Computed values

| compound | symmetry | theory | heat of formation [eV/atom] | measured |
|---|---|---|---|---|
| Zr₃NbN₄ | Pm3̄m, No. 221 | r2SCAN | -1.7 | - |
| lithium metavanadate | R3c, No. 161 | r2SCAN | -2.5 | - |
| NaOH | R3m | PBE0 | -1.3 | NaOH (Cmcm): formation enthalpy -425.61 kJ/mol, or -1.4704 eV/atom (298.15 K) |
| K2Dy3O(BO3)3 | Cm | PBEsol | -2.9 | - |
| Bi2GaReO8 | Pm | r2SCAN | -1.6 | - |
| Na₂LiBiO₄ | P2/m, No. 10 | PBEsol | -1.4 | - |
| Ag₂HgSnS₄ | I4̄2m, No. 121 | r2SCAN | -0.3 | - |
| antimony oxychloride | C2/m, No. 12 | HSE06+D3 | -1.2 | SbOCl (P21/c): formation enthalpy -374 kJ/mol |
| inverse spinel Mg2SnO4 | Imma | HSE06 | -2.3 | - |
| Ca(N₃)Cl | P2₁/m, No. 11 | r2SCAN | -0.9 | - |
| Li₃H₂F | Cmcm, No. 63 | r2SCAN | -1.3 | - |
| SrCa₃N₂Br₂ | Pm, No. 6 | r2SCAN | -1.6 | - |
| rutile zinc fluoride | P4₂/mnm, No. 136 | r2SCAN+rVV10 | -2.6 | formation enthalpy -764.4 kJ/mol (298 K, fluorine bomb calorimetry) |
| SrAlCH | P3m1 | r2SCAN | -0.2 | - |
| Ba₃Cd | Cmcm, No. 63 | r2SCAN | -0.2 | - |
| LiTbRh₂P₂ | P3̄m1, No. 164 | r2SCAN | -1.1 | - |
| AgSn₂Se₂I | R3m, No. 160 | r2SCANh | -0.4 | - |
| BaTlSn | P3m1, No. 156 | r2SCAN | -0.6 | - |
| In4Sn | R-3m | r2SCAN+rVV10 | 0.1 | - |
| Cs₂KSc₃Zr₂S₁₀ | Cm, No. 8 | r2SCAN+rVV10 | -2.0 | - |
| boron monosulfide | Pnnm, No. 58 | r2SCAN+rVV10 | -0.3 | - |
| RbZnVO₄ | Pna2₁, No. 33 | r2SCAN | -2.3 | - |
| PbSnTe₄ | P3m1, No. 156 | r2SCAN+rVV10 | -0.1 | - |
| Ba₄Ir₄B₃ | Cm, No. 8 | r2SCAN | -0.4 | - |
| ThAl2Ge2 | P-3m1 | r2SCAN | -0.4 | - |
| NaCu₃Te₂ | C2/m, No. 12 | r2SCAN | -0.3 | - |
| Ca₂Pt₂Ga | C2/c, No. 15 | r2SCAN | -1.1 | - |
| KMoO₃ | Pm3̄m, No. 221 | r2SCAN | -2.2 | - |
| Mo₃Se₂Br | P2₁/m, No. 11 | rev-vdW-DF2 | -0.4 | - |
| molybdenum trifluoride | R3̄c, No. 167 | r2SCAN+U | -2.8 | - |
| Y2Re2I | P63/mmc | r2SCAN+rVV10 | -0.5 | - |
| AgAu5 | P4/mmm | r2SCAN | 0.0 | - |